First-principles data

Within PBE, GaInCu2O4 in No. 164 is found to have a ΔE_f of -1.16 eV atom⁻¹.

Within SevenNet-0 (machine-learned potential), NiPdPtMn in No. 47 is found to have an atomic volume of 13.7 Å^3/atom.

molybdenum dioxide (MoO2) in No. 225 (lattice parameters set to RhO2 values) was studied in LAK, where its maximum spin magnetic moment on a single atom equals 1.852 μ_B.

Within PBEsol, ScCsTl2F6 in No. 87 (under 2 GPa) (remark: doubtful) is found to have a hole eff. mass (directional harmonic avg.) of 1.357 m_e.

Within PET-OMAD-S (machine-learned potential), cubic SrTiO3 in Pm-3m (-1.6% uniaxial strain along [111]) is found to have a strain energy of 2.639 meV per atom and a uniaxial normal stress (compression negative) of -4.533 GPa.

WNbS3Se in No. 156 was studied in GFN1-xTB (tight binding), where its C33 equals 91.46 GPa and its C44 equals 3.99 GPa.

Zr2SSeTe2 in No. 156 (uniaxial [1-100] strain of +1%) was studied in PBE+D3(BJ), where its mean ε_trans equals -0.333 %.

Within PBEsol, Zn3CdS4 in No. 156 (lattice parameters set to MgZn3S4 values) is found to have a theoretical minimum vertical band gap of 1.605 eV. Measurements on Cd0.25Zn0.75S (alloy, P63mc) find a band gap of 3.2 eV (film, optical absorption).

Within LDA, GeBiSbTe4 in No. 160 (+1.6% [1-100] uniaxial strain, lateral dimensions fixed) (remark: doubtful) is found to have an electronic density of states near the Fermi level (within about 0.2 eV) of 0.227 states/eV per atom.

Within WC, fcc cobalt is found to have a C12 of 194.9 GPa, a C44 of 162.1 GPa and a maximum spin magnetic moment on a single atom of 1.665 μ_B. As measured, it has a C12 of 160 GPa (298 K) and a C44 of 92 GPa (298 K). As measured, Co (cubic close-packed (fcc), nanocrystalline, Fm-3m) has an ordered moment of 1.8 μB (film, 21.6 nm, for Co, 300 K, SQUID magnetometry).

AlAuOSe in No. 160 was studied in MACE-MPA-0 (machine-learned potential) (remark: doubtful: it includes the strain energy of another functional's geometry), where its ΔE_f equals -1.14 eV atom⁻¹.

Within PBE+D3(BJ), PtHfS4 in No. 10 (-3.6% (100) biaxial strain, out-of-plane dimension fixed) is found to have an avg. NN distance r_NN of 2.425 Å, a minimum first-shell distance around S of 2.395 Å and a maximum distance from S to its first-shell neighbors of 2.507 Å.

Within LDA, Fe6ZrSi6 in No. 65 is found to have a magnetic moment per atom of 0.00 μB per atom.

Within GW (G₀W₀@PBE), cubic HfO2 in Fm-3m (at 8 GPa) is found to have a theoretical band gap E_g of 5.37 eV. When HfO2 (phase not stated) at ambient pressure is measured, the band gap is 5.5 eV.

AgLi2Cl3 in No. 71 (+0.8% equibiaxial strain in (100)) was studied in r²SCAN+D3(BJ), where its conduction-band effective mass equals 0.47 m_e.

Within MEAM (force field), NiFe2 in No. 63 (remark: doubtful: it relaxed to a cell whose proportions differ from the given one's by over 8%) is found to have a polycrystalline shear modulus in the Voigt-Reuss-Hill approximation of 48.42 GPa, a Young's modulus E in the Hill approximation of 132.8 GPa, a highest Gamma-point phonon wavenumber of the calculated cell of 262.5 cm^-1, a ΔE relative to the I4/mmm configuration of 15.28 meV per atom, a Poisson's ratio (Hill) of 0.371 and a polycrystalline longitudinal sound velocity of 5.408 km/s.